Calculations on CdZn6Se2Te5 (R3m) with MACE-MPA-0 (machine-learned potential) yield a volume of 29.0 Å^3/atom.
With r2SCAN+D3(BJ), we obtain for monoclinic HgCdTe2 (Cm, no. 8) (ordered Cm structure with 39% unlike-atom pairs) a volume of 34.7 Å^3/atom.
Calculations on monoclinic NiCo3 (P2/m, no. 10) with EAM (force field) yield a volume of 11.2 Å^3/atom.
Calculations on zinc blende cadmium selenide with PBEsol yield a volume of 28.2 Å^3/atom. Experimentally, CdSe (P63mc) has a volume of 28.05 Å³/atom (diffraction).
Calculations on trigonal PbGe2Se3 (P-3m1, no. 164) with PBE yield a volume of 25.0 Å^3/atom.
With PBEsol, we obtain for rutile titanium dioxide (-1.5% uniaxial deformation along [001]) a volume of 10.3 Å^3/atom. Experiment gives unstrained TiO2 (P42/mnm) a volume of 10.40 Å³/atom (diffraction).
With GFN1-xTB (tight binding), we obtain for trigonal Bi6Te5Se (P3m1, no. 156) a volume of 30.1 Å^3/atom.
With PBEsol, we obtain for rhombohedral Al3Ga4PAs6 (R3m, no. 160) (pressure: 1.5 GPa) a volume of 22.0 Å^3/atom.
With PET-MAD-S 1.6+D3(BJ) (machine-learned potential), we obtain for hexagonal WSTe (P-6m2, no. 187) a volume of 21.2 Å^3/atom.
Calculations on cubic Cu2Mg (Fd-3m, no. 227) (pressure: 15 GPa) with RPBE yield a volume of 13.3 Å^3/atom. Experiment gives Cu2Mg (Fd-3m) at ambient pressure a volume of 14.42 Å³/atom (diffraction).
Calculations on MgSiO3 (R3c) (-1.5% uniaxial strain along [0001]) with PBE yield a volume of 8.5 Å^3/atom. Measurements on unstrained MgSiO3 (Pbca) find a volume of 10.39 Å³/atom (diffraction).
Calculations on ZrCl4 (P2/c) (-2.4% biaxial strain in the (001) plane) with PBE+D3(BJ) yield a volume of 26.7 Å^3/atom. In experiments on unstrained ZrCl4 (P2/c), the volume is 27.82 Å³/atom (diffraction).
Calculations on TiTaGe2Si2 (F222) with PBEsol yield a volume of 14.9 Å^3/atom.
With PET-OMat-S (machine-learned potential), we obtain for tetragonal TiSi2N4 (I-42d, no. 122) a volume of 10.7 Å^3/atom.
Calculations on orthorhombic SnAlLu (Imma, no. 74) with PBE yield a volume of 22.7 Å^3/atom.
With LDA, we obtain for monoclinic AlGa3P2As2 (Pm, no. 6) a volume of 21.0 Å^3/atom.
Calculations on hexagonal YLu (P-6m2, no. 187) with PBE yield a volume of 31.0 Å^3/atom.
With PBEsol, we obtain for monoclinic Nb6C5 (C2/m) a volume of 11.9 Å^3/atom. Experimentally, it has a volume of 12.00 Å³/atom (diffraction).
Calculations on rhombohedral Cd2SeTe (R3m, no. 160) with SevenNet-l3i5 (machine-learned potential) yield a volume of 33.1 Å^3/atom.
Calculations on tetragonal Ti2CuLaO6 (P4/mmm, no. 123) with r2SCAN+D3(BJ) yield a volume of 11.5 Å^3/atom.
With LDA, we obtain for Pt2NiCu9 (P4/mmm) (-2% biaxial strain in the (110) plane) a volume of 11.4 Å^3/atom.
With r²SCAN, we obtain for trigonal Ge3S2Se (P-3m1, no. 164) a volume of 20.5 Å^3/atom.
Calculations on orthorhombic Cu5Ni5Eu2 (Pmmm, no. 47) with PBE+U yield a volume of 14.9 Å^3/atom.
With MACE-MPA-0+D3(BJ) (machine-learned potential), we obtain for Sn3SiO8 (Cmmm) (Pmmm order with 50% unlike pairs) a volume of 11.1 Å^3/atom.
Calculations on hcp palladium (P63/mmc, no. 194) with PBEsol yield a volume of 14.6 Å^3/atom. Experimentally, Pd (Fm-3m) has a volume of 14.75 Å³/atom (diffraction).
Calculations on Co2FeMg (Fm-3m) with SevenNet-0 (machine-learned potential) yield a volume of 12.4 Å^3/atom.
Calculations on tetragonal BiTaK2O6 (P4/mmm, no. 123) (pressure: 4 GPa) with PET-OMAD-S (machine-learned potential) yield a volume of 13.2 Å^3/atom.
With PET-OMat-S (machine-learned potential), we obtain for trigonal Zn5CdS5Se (P3m1, no. 156) (biaxially strained by -0.8% in the (10-10) plane) a volume of 21.5 Å^3/atom.
With PBE, we obtain for 2H-silicon carbide a volume of 10.6 Å^3/atom. When it is measured, the volume is 10.34 Å³/atom (diffraction).
Calculations on α-germanium telluride (biaxially strained by +3% in the (0001) plane) with MACE-MPA-0 (machine-learned potential) yield a volume of 29.3 Å^3/atom. In the lab, unstrained GeTe (Fm-3m) shows a volume of 26.81 Å³/atom (diffraction).
With r²SCAN, we obtain for monoclinic MoTiN (C2, no. 5) a volume of 12.0 Å^3/atom.
With PBEsol, we obtain for trigonal Ga2CO (P3m1, no. 156) (-0.5% uniaxial deformation along [11-20]) a volume of 12.3 Å^3/atom.